With SCAN, we obtain for Ga2NAs (P3m1) (+0.5% biaxial strain in the (0001) plane) an atomic volume of 17 Å³ per atom. With DFT-r2SCAN, we obtain for K2NaLiSSe (Pmm2) a formation energy per atom of -1.3 eV atom⁻¹. Calculations on LaPt3Cu2 intermetallic (P6/mmm) (on the lattice of LaNi3Cu2) with r²SCAN+rVV10 yield a density of electronic states g(E) within roughly 0.2 eV on either side of the Fermi level of 0.440 states/eV per atom. Calculations on Hg4SSeTe2 (P3m1) with PET-OMAD-S (machine-learned potential) yield an atomic volume of 31 Å³ per atom. With DFT-PBEsol, we obtain for hafnium tin titanium oxide (Hf2SnTiO8) (Cmm2) a formation energy per atom of -2.9 eV atom⁻¹. Measurements on unstrained FeSi (cubic, P213) find a highest zone-centre phonon of 466 cm⁻¹ (single crystal, 20 K, infrared reflectivity with Kramers-Kronig analysis). With DFT-PBEsol, we obtain for iron monosilicide (FeSi) (Pm-3m) (-2% biaxial strain in the (110) plane) (remark: without LO-TO splitting) a highest Γ-point phonon frequency of 390 cm^-1. With DFT-r2SCAN, we obtain for Nb4B2SnSb (P-6m2) (on the lattice of Nb4B2SnAs) a mean NN distance of 2.398 Å and a mean distance between the antimony site and the 6 closest atoms of 2.791 Å. With DFT-PBEsol, we obtain for PtCd5 intermetallic (P-62m) (on the lattice of PtAg5) a density of electronic states g(E) within roughly 0.2 eV on either side of the Fermi level of 0.256 states/eV per atom, a direction-averaged Drude plasma frequency of 7.667 eV, an in-plane Drude plasma frequency of 7.459 eV, a Drude plasma frequency for light polarized along c of 8.067 eV, a direction-averaged ρλ of 10.16 10⁻¹⁶ Ω m² and a (ρλ)_ab of 10.57 10⁻¹⁶ Ω m². With DFT-PBEsol, we obtain for WPt2Cu intermetallic (P4/mmm) a direction-averaged ρλ of 9.954 10⁻¹⁶ Ω m², a (ρλ)_ab of 9.390 10⁻¹⁶ Ω m², a c-axis resistivity–mean free path product of 11.31 10⁻¹⁶ Ω m², a νH of 0.298, a longitudinal sound velocity vl (polycrystalline) of 4.733 km s⁻¹ and a transverse wave speed cT in a polycrystalline solid of 2.538 km s⁻¹. With LAK, we obtain for barium magnesium silicide (Ba2MgSi) (Amm2) (remark: doubtful: it includes the strain energy of another functional's geometry) a formation energy per atom of -0.2 eV atom⁻¹. With DFT-PBEsol, we obtain for SrBePH (P3m1) a hole conductivity effective mass (directional harmonic mean) of 0.536 m0, a Hill-averaged shear modulus GH of 57.41 GPa, an E_Hill of 135.1 GPa, a single-crystal elastic constant C11 of 168.1 GPa and a single-crystal elastic constant C12 of 35.38 GPa. Calculations on GeSi3 (P-3m1) with DFT (LDA) yield an atomic volume of 20 Å³ per atom. Calculations on barium rhodium silicide (BaRhSi3) (I4mm) with DFT-HSE06 yield a density of electronic states g(E) within roughly 0.2 eV on either side of the Fermi level of 0.327 states/eV per atom. With DFT-PBEsol, we obtain for Ca2Pt5AuAl4 intermetallic (Cmmm) (-0.75% uniaxial strain along [001]) an atomic volume of 18 Å³ per atom. Calculations on Ba2Ag5LaSe5S (Cm) with DFT-r2SCAN yield a mass density of 6.255 g/cm^3, a mean NN distance of 2.739 Å, a unit cell dimension a of 14.41 Å, a lattice constant b of 4.398 Å, a lattice parameter c of 11.58 Å and an angle β between the conventional lattice vectors a and c of 93.89 deg. With DFT-r2SCAN, we obtain for rubidium radium fluoride (RbRaF6) (Pm-3) (-2% uniaxial strain along [001]) a density of electronic states g(E) within roughly 0.2 eV on either side of the Fermi level of 1.320 states/eV per atom, an E_strained − E_unstrained of 0.439 meV/atom and a uniaxial stress σ (positive in tension) of -0.434 GPa. Calculations on HfTiGe2O8 (I-4) (at 4 GPa) with r²SCAN+D3(BJ)-ATM yield an average high-frequency dielectric constant of 5.138, a polarization-averaged long-wavelength refractive index of 2.267 and a birefringence Δn (ne − no) of -0.085. With vdW-DF, we obtain for Ag2Cu3Al2 (C2/m) a density of electronic states g(E) within roughly 0.2 eV on either side of the Fermi level of 0.266 states/eV per atom. With DFT-HSE06, we obtain for Mg3HgSe2Te2 (P3m1) a computed minimum direct energy gap of 1.440 eV and a hole conductivity effective mass (directional harmonic mean) of 0.291 m0. With DFT-r2SCAN, we obtain for MgCd3SeTe3 (Amm2) an atomic volume of 33 Å³ per atom. Calculations on LaZnGa intermetallic (P4/nmm) with optB88-vdW yield an atomic volume of 24 Å³ per atom. With DFT (LDA), we obtain for CdMg3TeSSe2 (Amm2) a hole conductivity effective mass (directional harmonic mean) of 0.323 m0. Calculations on TaPtNi2 intermetallic (I4/mmm) with DFT-PBEsol yield a density of electronic states g(E) within roughly 0.2 eV on either side of the Fermi level of 0.404 states/eV per atom, an average band velocity magnitude at EF of 4.344 10⁵ m/s, a Hill-averaged shear modulus GH of 108.2 GPa, an E_Hill of 285.1 GPa, a single-crystal elastic constant C11 of 377.1 GPa and a single-crystal elastic constant C12 of 232.4 GPa. Calculations on Al2PSb (Pmc21) (at 6 GPa) with DFT-r2SCAN yield a unit cell dimension a of 3.998 Å, a lattice constant b of 6.941 Å, a lattice parameter c of 6.600 Å, a mass density of 3.748 g/cm^3, a mean NN distance of 2.395 Å and a shortest Al–X distance (X in the first shell) of 2.326 Å. With DFT-r2SCAN, we obtain for K2Zn2AsSb (P-6m2) an atomic volume of 29 Å³ per atom. Calculations on Zr2AlC MAX phase (P63/mmc) with DFT-r2SCAN yield a resistivity ρ at 300 K of 23 uOhm cm. Calculations on lithium copper hafnium bromide (LiCuHfBr6) (R3) with r²SCAN+D3(BJ) yield a computed E_gap of 2.1 eV. With rVV10, we obtain for hafnium zirconium tin selenide (Hf2ZrSnSe8) (P3m1) (+3.6% shear strain between [11-20] and [0001]) an E_strained − E_unstrained of 1.017 meV/atom and a shear stress τ of 0.344 GPa. With DFT-HSE06, we obtain for potassium lithium magnesium telluride (KLiMgTe2) (I-4m2) a formation energy per atom of -1.2 eV atom⁻¹. With HISS, we obtain for Cs3LuBrCl5 (P1) a lowest ω_opt(Γ) (< 0 if imaginary) of 17.91 cm^-1. Calculations on RhCu intermetallic (P4/nmm) with DFT-PBEsol yield a bulk modulus of 215 GPa. When unstrained BaTiO3 (P4mm) is measured, the smallest direct gap is 3.05 eV (298 K, optical absorption). Calculations on rhombohedral barium titanium oxide (R3m) (+1% biaxial strain in the (10-10) plane) with DFT-HSE06 yield a computed minimum direct energy gap of 4.204 eV.